First-principles data

Pt7Cr in I4/mmm by revTPSS => N(E) within ~0.2 eV of E_F 1.349 states/eV per atom, DOS spin polarization near E_F 34.56 %, maximum site-projected spin moment 2.688 μB
Zr4S5Se2Te in P3m1 by GFN1-xTB (tight binding) (remark: doubtful: it relaxed to a cell whose proportions differ from the given one's by over 8%) => volume 22 A^3/atom
V5Ti in Cmmm by BEEF-vdW => volume 14 A^3/atom
Cu2Rh3 in R-3m by PET-OMAD-S (machine-learned potential) (remark: without LO-TO splitting) => top zone-centre optical mode 251 cm⁻¹
BiSbP2Te6 in Cm, (100)-plane biaxial strain: -1.5% by r2SCAN+D3(BJ) => unit-cell parameter a 14.71 Å, unit-cell edge length b 4.043 Å, c 10.26 Å, calculated density 6.349 g/cm^3, average nearest-neighbor distance ⟨d_NN⟩ 2.746 Å, shortest Te nearest-neighbour distance 2.535 Å
FeRb3O4 in I4/mmm by MACE-MPA-0 (machine-learned potential) (remark: without LO-TO splitting) => top zone-centre optical mode 562 cm⁻¹
SnCoCl6 in R-3 by r2SCAN => arithmetic mean of the Voigt and Reuss shear moduli 22.68 GPa, E_VRH 55.44 GPa, C11 54.52 GPa, C12 12.61 GPa, C13 24.17 GPa, C33 78.47 GPa
GaAg2ScS4 in C2, atomic ordering with C2 symmetry by r2SCAN => average electron effective mass 0.36 m_e
CS14 in R-3m by HSE06+D3 => average electron effective mass 0.67 m_e
CSe2 in P42/mnm, at 4.5 GPa by rev-vdW-DF2 => volume 22 A^3/atom
ZrHf4SSe9 in Cm by rev-vdW-DF2 => calculated electronic band gap 0.3 eV
Nb2LaNaO6 in P4/mmm by MACE-MPA-0 (machine-learned potential) => ΔH_f -2.8 eV per atom
Hg5Cd3S4Se4 in P3m1 by Stillinger-Weber (force field) => K_0 59 GPa
Mg3Y2LuN3O3 in C2/m by r2SCAN+D3(BJ) => volume 12 A^3/atom
PbSiTeO6 in P-6c2 by MACE-MPA-0 (machine-learned potential) => ΔH_f -1.8 eV per atom
In5C3N in P63mc by PBEsol => spectral reflectance at 589 nm 41.08 %, n(589 nm) 4.266, k (589 nm) 1.108, n(193 nm) 1.716, k (193 nm) 1.980
PtP in R-3m, (0001)-plane biaxial strain: -1.5% by optB88-vdW => N(E) within ~0.2 eV of E_F 0.566 states/eV per atom, mean magnitude of the group velocity on the Fermi surface 5.806 10⁵ m/s
InGaTe2 in P3m1 by PBEsol+D3(BJ) (remark: doubtful: it includes the strain energy of another functional's geometry) => ΔH_f -0.2 eV per atom
InNaSe2 in I-42d by r2SCAN+rVV10 => calculated electronic band gap 1.9 eV
Sb8Se9 in R-3m by rev-vdW-DF2 (remark: without LO-TO splitting) => top zone-centre optical mode 197 cm⁻¹
NiHf3N in Cmcm by PBEsol => Debye temperature derived from elastic moduli 366.6 K
Li3Ge in Fm-3m by GAM => calculated electronic band gap 0.0 eV
AlCl2Br in C2/m by HSE06+D3 => unit-cell parameter a 11.92 Å, unit-cell edge length b 7.381 Å, c 7.320 Å, calculated density 2.249 g/cm^3, average nearest-neighbor distance ⟨d_NN⟩ 2.162 Å, ∠(a, c) of the conventional cell 125.4 deg
Al4Se4TeS in Pmm2, -1.5% biaxial strain in the (100) plane by CHGNet 0.3.0 (machine-learned potential) => volume 28 A^3/atom
Pt3Nb in Pm-3m by r2SCAN => volume 16 A^3/atom; vs expt.: Pt3Nb (P21/m): volume = 15.35 Å³/atom (diffraction)
Al3CuPtNi in Pmm2 by r2SCAN => ΔH_f -0.3 eV per atom
InGeS3 in C2/m by SOGGA => average electron effective mass 0.30 m_e
CsLiTlBi in R3m by MACE-MPA-0 (machine-learned potential) (remark: without LO-TO splitting) => top zone-centre optical mode 270 cm⁻¹
Sn6AuAg2Ni3Pd3 in R3 by r2SCAN => volume 18 A^3/atom
TiNiGe in P-62m, +1.6% biaxial strain in the (10-10) plane, other dimensions held by PET-MAD-S 1.6 (machine-learned potential) => E_strain 7.512 meV atom⁻¹, mean in-plane stress (negative in compression) 5.267 GPa
Nb3Ta8 in C2/m, under an applied pressure of 4.5 GPa by vdW-DF3-opt2 => N(E) within ~0.4 eV of E_F 1.344 states/eV per atom
NaCl-type terbium monotelluride, (110)-plane biaxial strain: -1% by PBEsol => mean in-plane stress (negative in compression) -0.781 GPa